First-principles data

AuCu3-type YIn3 (space group Pm-3m) was studied in r2SCAN, where its ρ_calc equals 7.33 g/cm^3, its cohesive energy per atom equals 3.36 eV atom⁻¹ and its electronic density of states at the Fermi level N(EF) equals 0.49 per eV per atom. V3Fe2RuSb3 (space group Imm2) was studied in r2SCAN+rVV10, where its ΔHf equals -0.2 eV atom⁻¹. Within HSE06, SrCa2PN (space group Pnma) is found to have a computed smallest direct gap of 1.82 eV. Ra2ScPaO6 (space group Fm-3m) was studied in PBE, where its ρ_calc equals 8.35 g/cm^3. NaMn2PO (space group P4mm) was studied in r2SCAN, where its volume equals 17 A^3/atom. Within PET-OMat, harmonic, on a structure that the potential relaxed and DFT didn't, MnNi6Ge4Si2 (space group P6/mmm) is found to have a minimum optical mode frequency at Γ from a machine-learning force field (MLFF, imaginary modes negative) of 17 cm-1, an ω_max(Γ) (MLIP, no LO-TO splitting) of 426 cm-1, a lowest cell-doubling zone-boundary phonon frequency (MLIP, imaginary modes shown as negative) of 19 cm-1, a largest imaginary phonon frequency from a machine-learning potential (given as negative, 0 if none) of 0 cm-1, a maximum phonon frequency (machine-learning potential) of 426 cm-1 and a mean phonon frequency ⟨ω⟩ (MLIP) of 184 cm-1. Within HSE06, KNaSe (space group P63/mmc) is found to have a computed Eg of 2.8 eV. Within rev-vdW-DF2, KAuTe (space group Pmma) is found to have a volume of 36 A^3/atom. As measured, KAuTe (P63/mmc) has a volume of 30.36 Å³/atom (diffraction). Within PBE, Cu3MgMn4O12 (space group Im-3) is found to have a ΔHf of -1.4 eV atom⁻¹. shandite Rh3Tl2S2 was studied in r2SCAN+rVV10, where its volume equals 18 A^3/atom. Within optB86b-vdW, MgThSnBr8 (space group I-4) is found to have a ΔHf of -1.4 eV atom⁻¹. ScPtSi (space group P-62m) was studied in PBE, where its volume equals 16 A^3/atom. TeI2 (tellurium(II) iodide) (space group C2/m) was studied in r2SCAN+rVV10, where its volume equals 40 A^3/atom. Within r2SCAN, Li5GaS4 (space group P21/m) is found to have a ΔHf of -1.4 eV atom⁻¹. AgAl3S5 (space group P1) was studied in DD-r2SCANH with spin-orbit coupling, where its DD-r2SCANH minimum direct gap minus fundamental gap equals 0.15 eV. NaIO4 (space group P21/c) was studied in HSE06, where its computed Eg equals 2.9 eV. TiPtAs (space group Pnma) was studied in r2SCAN, where its total magnetic moment per atom equals 0.3 μB per atom. K2Mn4As3F (space group I-4m2) (transition: Curie) was studied in r2SCAN+rVV10 fit to orders, mean field, where its MFA Curie temperature from a fit to different magnetic orderings equals 1038 K. Within HSE06, TlBF4 (thallous tetrafluoroborate) (space group F-43m) is found to have a computed Eg of 7.5 eV. MgMn5As4 (space group P-4m2) was studied in r2SCAN, where its volume equals 21 A^3/atom. RbCaN (space group P4/nmm) was studied in r2SCAN, where its volume equals 22 A^3/atom. Within r2SCAN, Ag3TeI (space group R3) is found to have a ΔHf of -0.2 eV atom⁻¹. Within r2SCAN, KCrTe2 (space group Fd-3m) is found to have a total magnetic moment per atom of 0.8 μB per atom. KTP-type RbGeO(PO4) was studied in r2SCAN, where its computed smallest direct gap equals 4.23 eV. Li3La3Ir2O12 (space group P1) was studied in r2SCAN, where its total magnetic moment per atom equals 0.0 μB per atom. MgHfO3 (space group R-3) was studied in r2SCAN+rVV10, where its ρ_calc equals 7.33 g/cm^3, its energy above the convex hull of competing phases equals 65 meV per atom and its cohesive energy per atom equals 6.87 eV atom⁻¹. Within HSE06, Lu3InO6 (space group C2/m) is found to have a computed Eg of 4.5 eV. MoSiO4 (space group C2/m) was studied in r2SCAN, where its ΔHf equals -2.3 eV atom⁻¹. Within r2SCAN+rVV10, Cs2Hg3Te4 (space group P42/mbc) (remark: the crystal is unstable) is found to have a negative of the reaction energy for O2 uptake of 3.99 eV per molecule. Within r2SCAN+D4, Au3AsSe3 (space group R3c) is found to have a total magnetic moment per atom of 0.0 μB per atom. Within r2SCAN, RuNF2 (space group C2221) is found to have a ΔHf of -1.1 eV atom⁻¹. DyCrO3 (space group Pnma) was studied in PBE, where its volume equals 11 A^3/atom. When DyCrO3 (Pnma) is measured, the volume is 11.01 Å³/atom (diffraction).